Compound; Symmetry; System; Theory; Result; measured
SrLaRu2Ge2; P4mm; -; LAK; volume 23.6 A^3/atom; -
AlB4N5; I-4; +1.5% biaxial strain in the (001) plane; DFT-PBEsol; volume 6.8 A^3/atom; -
scheelite-type lutetium orthovanadate; -; +0.5% biaxial strain in the (110) plane; DFT-HSE06; calculated band gap 4.15 eV; unstrained LuVO4 (I41/amd): band gap = 3.87 eV (luminescence excitation spectra)
Ag2CdSnTe4; I-42m; -; DFT-PBEsol; lowest q = 0 optical phonon frequency ν_opt (minus sign if imaginary) 28.16 cm^-1; -